First-principles data

HSE06 on r2SCAN geometries predicts that a Ga atom (bonded to 4 O at 1.83 to 1.88 Å) in amorphous In-Ga-Zn oxide (In:Ga:Zn = 1:3:6) (defect-free, quenched sample 3) (remark: such values missed their lab check; a learned potential made the glass) has a quadrupole interaction constant C_Q of the ⁷¹Ga nucleus of 9.6 MHz.
transition-state theory on r2SCAN+rVV10 gives the reaction PH3 → PH2* + H* (opening one of the surface's Si-O bonds) on dehydrated amorphous SiO2 with 1.4 free OH groups per nm² and strained, exposed Si atoms (1.45 nm² cell, gas at 10 Pa) (remark: this method missed its lab check on sticking probabilities; one patch of a glass that a learned potential made; the product can fall back, so it assumes a further step that takes 1 s; the slab has a lower form; with estimated vibrations) a log10 of the net turnover frequency in s⁻¹ at 150 °C, neglecting competing reactions of -4.9, a log10 of the net turnover frequency in s⁻¹ at 250 °C, neglecting competing reactions of -6.0, a log10 of the net turnover frequency in s⁻¹ at 350 °C, neglecting competing reactions of -6.8 and a log10 of the net turnover frequency in s⁻¹ at 450 °C, neglecting competing reactions of -7.4.
optB88-vdW//r2SCAN+rVV10 predicts that the reaction N-H* + SiH3(NSi2H6) → N-SiH2(NSi2H6)* + H2 on amorphous Si3N4 with surface densities of 4.3 NH2 and 4.3 NH per nm² (1.16 nm² cell) (remark: r2SCAN+rVV10 missed its lab check on barriers; a lower path may exist; an unconfirmed saddle; its edge-sharing tetrahedra may be unusually reactive; one patch of a glass that a learned potential made; the slab has a lower form) has an activation barrier from the adsorbed state of 1.08 eV and a saddle-point energy relative to the isolated reactants of 0.27 eV.
ωB97M-V//ωB97X-D3(BJ) predicts that gas-phase dissociative attachment (e + H2NCH2CH2NH2 → NH2 + NH2CH2CH2⁻) (parent molecule: ethylenediamine) (remark: not checked against measurements) has a thermodynamic threshold (T = 0 K) of 3.42 eV.
r²SCAN predicts that an O interstitial adjacent to substitutional Ga on the In site in c-In2O3 (charge 0, on the In site with 6 O at 2.13 to 2.23 Å) has a QTAIM charge of a single In atom 3.1 Å away from the defect centre of 1.95 e, a QTAIM charge of a single In atom 3.2 Å away from the defect centre of 1.98 e, a ⟨q_Bader⟩ over 2 In atoms at 3.3 Å from the defect centre of 1.95 e, a QTAIM charge of a single In atom 3.4 Å away from the defect centre of 1.94 e, a QTAIM charge of a single O atom 3.4 Å away from the defect centre of -1.28 e and a ⟨q_Bader⟩ over 2 O atoms at 3.7 Å from the defect centre of -1.29 e.
r2SCAN+rVV10 gives wz-GaN with a cation-site La concentration of 33.3% ((0001) film at +1% biaxial strain, one quasi-random Ga32La16N48 cell) (remark: not checked against measurements) an a lattice parameter of 3.466 angstrom and a unit-cell dimension along the c axis of 5.467 angstrom.
rev-vdW-DF2 gives the reaction of PtF6(g) with 3 H2(g) to give Pt(s) and 6 HF(g) (remark: this method missed its lab check, putting depositions too far uphill) a ΔEel for the reaction of -8.58 eV, a reaction Gibbs energy at 200 °C with all gaseous species at partial pressures of 1 bar of -9.71 eV, a reaction Gibbs energy at 300 °C with all gaseous species at partial pressures of 1 bar of -10.02 eV and a reaction Gibbs energy at 400 °C with all gaseous species at partial pressures of 1 bar of -10.33 eV.
r²SCAN predicts that diffusion of the Si vacancy along the coincidence interface of tetragonal MoSi2(110) with bcc Ta(110) (matched at 3:7 surface cells, rotated by 24.7°, Ta strained by 1.4% and -3.1%) (remark: this method missed its lab check; an idealized interface) has an E_seg relative to the same defect in bulk MoSi2 (negative = bound) of -0.71 eV.
optB88-vdW//rev-vdW-DF2 predicts that CH2NH2 adsorbed on the NiSi (010) facet terminated by nickel and silicon (b axis shortest, c axis longest) (remark: the same calculation in rev-vdW-DF2 missed its lab check) has a ΔEf (vs. CH4(g), NH3(g), H2(g)) of -0.31 eV.
r2SCAN + Boltzmann transport with a constant relaxation time predicts that RbTe2O6 (Fd-3m) (r2SCAN structure) (remark: this method missed its lab check on Hall coefficients for a constant mean free path; its Fermi surface is small, so slight doping could change this greatly; the mean Hall coefficient's sign depends on the scattering that is assumed) has an ordinary low-field Hall coefficient RH at 295 K (negative for electrons) of -17.4 ×10⁻¹⁰ m³/C.
harmonic transition-state theory on r2SCAN+rVV10//rev-vdW-DF2 gives the reaction Ru(Cp)* + H* → Ru* + CpH* on Ru(10-15) (remark: the same calculation in rev-vdW-DF2 missed its lab check on barriers; the saddle is only one stage's, and another may be higher; the barrier may be far too high, as the path may not begin at the reactant's lowest pose; DFT didn't follow the whole path) a log10 of the forward reaction rate per site in s⁻¹ at unit coverages and 200 °C of -5.2, a log10 of the forward reaction rate per site in s⁻¹ at unit coverages and 300 °C of -2.0, a log10 of the forward reaction rate per site in s⁻¹ at unit coverages and 400 °C of 0.2 and a log10 of the reverse rate constant in s⁻¹ at 300 °C, per site at unit coverages of 6.7.
rev-vdW-DF2 gives the elementary step Al(Me-AMD)Cl* → AlCl* + Me-AMD* over the Al–Sc-terminated (111) surface of Al3Sc (Me-amd: N,N'-dimethylacetamidinate) a transition-state Al–N bond length for the bond being broken of 2.57 angstrom, a magnitude of the imaginary frequency at the transition state in the rigid-slab approximation of 128 cm⁻¹, a transition-state net Bader charge of the adsorbate of -1.13 e and a zero-point energy correction to the forward activation energy of 0.01 eV.
HSE06 on r2SCAN geometries gives an O atom (bonded to 2 In and 2 Ga; 2.81 Å from the defect) at an O vacancy holding two H (charge +2; as one H on metal and a hydroxyl; the missing O was bonded to 1 In and 2 Ga; nearest metals Ga at 1.6 Å, In at 2.1 Å, Ga at 2.7 Å, Ga at 3.0 Å and In at 3.2 Å) in non-crystalline In-Ga oxide of metal composition In:Ga = 1:1 (remark: such values missed their lab check; a learned potential made the glass) an oxygen-17 quadrupolar coupling C_Q of -3.34 MHz.
HSE06 on r2SCAN geometries gives an O atom (bonded to 2 In and 2 Zn; 3.71 Å from the defect) at interstitial H (charge -1; as H on metal; nearest metals In at 1.7 Å, Zn at 2.5 Å, Ga at 2.7 Å, Ga at 2.7 Å and Ga at 3.6 Å) in a-InGaZnO4 obtained at a quenching rate of 3 K ps⁻¹ (remark: such values missed their lab check; a learned potential made the glass; usually not the lowest form at this charge; includes a lasting rearrangement of the glass) an oxygen-17 quadrupolar coupling C_Q of -4.83 MHz.
ωB97M(2)//PBE0-D3(BJ) gives the gas-phase reaction Sb(OMe)3 + H2O → Sb(OH)(OMe)2 + MeOH (remark: not checked against measurements; the barrier from the reactants' complex may be much higher) a single-step enthalpy barrier at 298 K from separated reactants of 38.8 kJ/mol.
optB88-vdW//rev-vdW-DF2 gives SiH4 on Si/Ti-terminated Ti5Si3(0001) (remark: the same calculation in rev-vdW-DF2 missed its lab check; the program warned about an electronic state) an adsorption energy E_ads (negative = bound) of -2.27 eV.
detailed balance with unit sticking on r2SCAN+rVV10//rev-vdW-DF2 predicts that SiFI3 adsorbed on the (110) facet of Mo3Si with Si as the terminating layer (remark: the same calculation in rev-vdW-DF2 missed its lab check on binding energies; some starts fell apart, so it may be short-lived) has a base-10 logarithm of the desorption rate constant in s⁻¹ at 200 °C of -6.2, a base-10 logarithm of the desorption rate constant in s⁻¹ at 300 °C of -2.1 and a base-10 logarithm of the desorption rate constant in s⁻¹ at 400 °C of 0.7.
CCSD(T)//ωB97X-D3(BJ) gives the gas-phase ion-pair formation e⁻ + Si(O)MeCl → SiOCl⁻ + CH3⁺ + e⁻ (remark: not checked against measurements) a thermodynamic threshold (T = 0 K) of 10.29 eV.
PBEsol ΔSCF on r2SCAN+rVV10 geometries predicts that a Cl atom (in Cl3Si; bonded to Si, and to Ir of the surface) of reacted SiCl4 (split into Cl3Si (on Ir) and Cl (on Ir)) on bare Ir(111) (coverage 0.98 per nm²) (remark: not checked against measurements; other products may be lower) has a ΔBE(Cl 2p3/2) vs. Cl bonded to Si in SiCl4(g) (adsorbate-free surface work function Φ added) of -2.16 eV.
rev-vdW-DF2 gives MoO(HCl)(NH2) adsorbed on Mo/N-terminated β-Mo2N(001) (remark: some starts fell apart, so it may be short-lived) a shortest bond between an Mo atom of the adsorbate and an Mo atom of the surface of 2.71 angstrom, a d_min(N–Mo), adsorbate N to surface Mo of 2.17 angstrom, a d_min(O–Mo), adsorbate O to surface Mo of 2.04 angstrom, an intra-adsorbate Mo–Cl bond length of 2.48 angstrom, an intra-adsorbate Cl–H bond length of 1.34 angstrom and an intra-adsorbate Mo–N bond length of 2.11 angstrom.
transition-state theory on r2SCAN-D4//PBE0-D3(BJ) gives the gas-phase reaction BaCp2 + H2O → BaCp(OH) + CpH (remark: not checked against measurements; the saddle lies below the separated products; the barrier from the reactants' complex may be much higher) a log10 k_eff (s⁻¹) per molecule at 100 Pa co-reactant pressure and 200 °C of 1.5, a log10 k_eff (s⁻¹) per molecule at 100 Pa co-reactant pressure and 300 °C of 1.7 and a log10 k_eff (s⁻¹) per molecule at 100 Pa co-reactant pressure and 400 °C of 1.8.
r2SCAN with half a core hole gives an O atom (neighbours Ga at 1.86 Å (which has 4 O), Ga at 2.06 Å (4 O), In at 2.18 Å (6 O), In at 2.33 Å (6 O); 2.35 Å from the defect) at an O vacancy (charge 0; the missing O was bonded to 1 In and 2 Ga; nearest metals Ga at 1.6 Å, In at 1.7 Å, Ga at 2.4 Å, Zn at 2.6 Å and In at 3.4 Å) in amorphous oxide with a metal composition of In:Ga:Zn = 3:1:1 (remark: such values missed their lab check; a learned potential made the glass) a shift in the O K-edge absorption threshold with respect to the same atom without the defect of -0.20 eV and an O K-edge NEXAFS centroid shift referenced to the same atom without the defect of -0.32 eV.
ωB97M-V/SMD//B3LYP-D4 predicts that the first transition state in the aqueous cleavage of the Si-Cl bond of Si(OSiH3)2(OH)-Cl (a cluster model of SiO2 with leftover Cl) by water (helped by HF) (3 further explicit waters, etchant at 1 mol/L, associative path; at this point: Si-O forms and H transfer) has a Si(central)–Cl(leaving) Wiberg index of 0.69, an intrinsic atomic orbital partial charge on the central silicon atom of 1.77 e, a q_IAO(leaving Cl) of -0.45 e and a Wiberg bond index (WBI) for the incipient Si–O bond of 0.20.
r²SCAN predicts that Nb3Ga2 (P4/mbm) has a unit-cell parameter a of 6.905 angstrom and a length of lattice vector c of 3.511 angstrom. When Nb3Ga2 (P4/mbm) is measured, a = 6.922, c = 3.5 Å (diffraction).
B2GP-PLYP-D3(BJ)//ωB97X-D3(BJ) gives the gas-phase dissociative ionization e⁻ + NMe2Pr → nPr + NMe2⁺ + 2 e⁻ (parent molecule: N,N-dimethylpropylamine) (remark: this method's mean absolute error is over its lab check's limit; a ground state's spin is unsure; the ion is taken intact, though it has a lower isomer) a thermodynamic threshold (T = 0 K) of 12.01 eV.
PBE0-D3(BJ)/SMD//B3LYP-D4 gives the reaction producing Sc(OH)2(NH2)(H2O) plus ScF(OH)2(H2O) from Sc(OH)2(NHSc(OH)2(H2O))(H2O) and HF in aqueous medium (undissociated molecules at 1 mol/L in pure water, no explicit solvent) (remark: checked against only a few measurements; the continuum hydrates HF too weakly) a change in Gibbs energy on reaction at 25 °C of -106.3 kJ/mol.
ωB97M(2)//PBE0-D3(BJ) gives the gas-phase reaction IrCp(CO)(thf) → IrCp(thf) + CO (thf: tetrahydrofuran) (remark: not checked against measurements) a bond dissociation enthalpy at 298 K of 287.0 kJ/mol.
harmonic transition-state theory on r2SCAN+rVV10//rev-vdW-DF2 gives the reaction CHNH* → CH* + NH* on Mo/Si-terminated tetragonal MoSi2(110) (remark: the same calculation in rev-vdW-DF2 missed its lab check on barriers) a log10 of the forward rate coefficient in s⁻¹ at 200 °C of 1.3, a log10 of the forward rate coefficient in s⁻¹ at 300 °C of 3.4, a log10 of the forward rate coefficient in s⁻¹ at 400 °C of 4.9 and a log10 of the reverse rate constant in s⁻¹ at 300 °C, per site at unit coverages of -8.7.
RPBE//rev-vdW-DF2 gives the decomposition of surface-bound MoOCl4 to surface-bound MoOCl3 and Cl on Mo(110) with 10.7 coadsorbed O atoms per nm² (1.12 nm² cell) (remark: the layer rearranges into a higher form than its reference, and a lower one may exist; a pose with a barely broken bond is lower; an adsorbed state may be short-lived; it may split as it lands; the layer has a lower arrangement that the search missed; the barrier may be far too high, as the path may not begin at the reactant's lowest pose; a lower path, on which other bonds change too, may exist) an activation energy from the adsorbed reactant of 0.47 eV.
HSE06-D3(BJ)//r2SCAN+rVV10 predicts that the ligand transfer O* + Hacac → O-H* + acac*, which hands acac to a top Ga atom (originally bonded to 3 O) on bare β-Ga2O3(010) (1.37 nm² cell) (remark: not checked against measurements; the surface is metastable, as it has a lower form) has a pre-reaction adsorption energy, negative for a bound state of -1.87 eV and a reaction energy ΔEr from the isolated reactants to the product of -3.24 eV.
rev-vdW-DF2//r2SCAN+rVV10 predicts that the reaction MoCl5 → MoCl4* + Cl* at a full inhibitor layer of acetylacetone (enol) (bound by Hacac → C5H7O2* + H*; 2.6 per nm²), less one molecule per cell, on bare C54-TiSi2(001) (1.57 nm² cell) (remark: not checked against measurements; from a constrained structure, not a true saddle; the inhibitors move aside, over an unknown barrier; the slab has a lower form) has a saddle-point energy relative to the isolated reactants of -5.12 eV, an activation barrier from the adsorbed state of 0.15 eV and a shift of the transition-state energy by the inhibitor, inhibited less uninhibited surface, each at its best site of 1.69 eV.
rev-vdW-DF2//r2SCAN+rVV10 predicts that the reaction Cl* + H* → HCl(g) (recombinative desorption) at the two atoms of one dimer (Ge-Cl and Ge-H) on H-terminated Si0.5Ge0.5(001)-(2×1) apart from the reaction site, pseudomorphically strained to Si (−2.0%) (2.36 nm² cell) (remark: not checked against measurements; one random arrangement of the alloy) has a reaction energy to the separated products of 1.72 eV, an energy change of reaction up to the adsorbed products of 1.48 eV and an energy required to desorb the gaseous product of 0.24 eV.